First-principles data

| compound | symmetry | case | method | remark | result | measured |
|---|---|---|---|---|---|---|
| zinc-blende BAs | - | - | PET-OMat-S (machine-learned potential) | - | directionally averaged lattice thermal conductivity κL at 300 K 1023 W m-1 K-1; average lattice thermal conductivity of the isotopically pure crystal at 300 K 1156 W m-1 K-1 | thermal conductivity = 1300 W/(m K) (zincblende, single crystal, 298 K, nearly defect-free) |
| AgAuMg2 | P4/mmm | - | r2SCAN | - | electrical resistivity at 300 K 5.0 μΩ cm | - |
| Li3PS4 | P-43m | - | MS2 | - | mean atomic volume 19.5 A^3/atom | - |
| TaScSr2O6 | R-3 | - | r2SCAN+D3(BJ)-ATM | - | mean atomic volume 13.0 A^3/atom | - |
| tiemannite (HgSe) | - | - | r2SCAN | - | mean atomic volume 29.7 A^3/atom | volume = 28.15 Å³/atom (diffraction) |
| Al3As2Sb | P3m1 | at 2 GPa | HSE06 | - | calculated E_gap 1.11 eV | - |
| VIn2AsO8 | Amm2 | - | optB88-vdW | doubtful: it includes the strain energy of another functional's geometry | energy relative to the composition-weighted average of InVO4 and InAsO4 in their Cmcm forms 2.003 meV per atom | - |
| CsMg4SbBi2 | P4/mmm | - | LDA | - | bulk modulus K 25 GPa | - |
| BaEu4Sc | P4/mmm | - | PBEsol | - | bulk modulus K 17 GPa | - |
| Al2PSb | I-42d | - | PBEsol | - | mean atomic volume 24.4 A^3/atom | - |
| AlAgZr2 | P4/mmm | - | HSE06 | - | ΔHf -0.27 eV/atom | - |
| CdCaAsCl | R-3m | - | rVV10 | - | calculated E_gap 0.86 eV | - |
| ZnIrSr2 | R3m | - | r2SCAN | - | phonon-limited basal-plane resistivity at 300 K 21.22 μΩ cm; e-ph resistivity at 300 K (I ∥ c) 24.18 μΩ cm; total EPC strength λ 0.350; electron MFP at 300 K 9.386 nm | - |
| AuCaSr3 | Pm-3m | - | rSCAN | - | mean atomic volume 46.9 A^3/atom | - |
| TiYBr6 | R3 | - | LDA | doubtful: it includes the strain energy of another functional's geometry | energy relative to the composition-weighted average of YBr3 and TiBr3 in their R-3 forms 24.33 meV per atom | - |
| NbTaGa2O8 | Cmmm | - | HSE06 | - | calculated minimum vertical band gap 3.296 eV | - |
| V2B3 | Cmcm | - | HSE06 | - | density of states within about 0.2 eV of the Fermi energy 0.292 states/eV per atom | - |
| Al2B2AsBi3 | C2 | lattice parameters set to Ga2B2AsBi3 values | SevenNet-0 (machine-learned potential) | doubtful: it relaxed to a cell whose proportions differ from the given one's by over 8%; without LO-TO splitting | maximum zone-center phonon frequency (no LO-TO splitting) 582 cm-1 | - |
| Nb2CSb | R-3m | - | HSE06 | - | density of states within about 0.2 eV of the Fermi energy 0.585 states/eV per atom; average Fermi velocity 4.954 10⁵ m/s | - |
| GaV2ZrN | Cmcm | - | r2SCAN+D3(BJ)-ATM | - | mean atomic volume 13.3 A^3/atom | - |
| V5Ru | Cmmm | -0.75% biaxial strain in the (100) plane | optB88-vdW | - | calculated E_gap 0.00 eV | - |
| BaLu2As2 | I4/mmm | - | HSE06 | - | density of states within about 0.2 eV of the Fermi energy 0.734 states/eV per atom; arithmetic mean of the Voigt and Reuss shear moduli 16.59 GPa; Young's modulus E in the Hill approximation 43.30 GPa; stiffness matrix element C11 80.47 GPa; stiffness matrix element C12 21.51 GPa; stiffness matrix element C13 15.26 GPa | - |
| BeSiSb2 | I-42d | - | PBEsol | - | mean atomic volume 24.1 A^3/atom | - |
| MgCa3O4 | Cmmm | +1.6% axial strain in the [001] direction | BEEF-vdW | - | mean atomic volume 13.3 A^3/atom | - |
| InPt4Y | F-43m | - | HSE06 | - | bulk modulus K 179 GPa | - |
| ZnPt2Sc | I4/mmm | -1.5% axial strain in the [100] direction | PBEsol | - | mean atomic volume 15.3 A^3/atom | - |
| Ir2MoTi3 | Cmmm | (001)-plane biaxial strain: +1%, cell clamped out of plane | HSE06 | - | frequency of the lowest Γ-point optical mode (negative values denote imaginary frequencies) 114.1 cm-1 | - |
| Ge3C | P-4m2 | - | optPBE-vdW | - | mean atomic volume 17.7 A^3/atom | - |
| V3HfO8 | Immm | - | PBEsol | - | ΔHf -2.64 eV/atom | - |
| TiCu3LiTe4 | P-43m | (111)-plane biaxial strain: +4.5%, cell clamped out of plane | PET-MAD-S 1.6 (machine-learned potential) | - | frequency of the lowest Γ-point optical mode (negative values denote imaginary frequencies) 58.88 cm-1 | - |
| K3Ta2NbO9 | P-3m1 | - | r2SCAN | - | mean atomic volume 12.7 A^3/atom | - |
| ZnHg3CdSe5 | Imm2 | - | HSE06 | - | calculated E_gap 0.54 eV | - |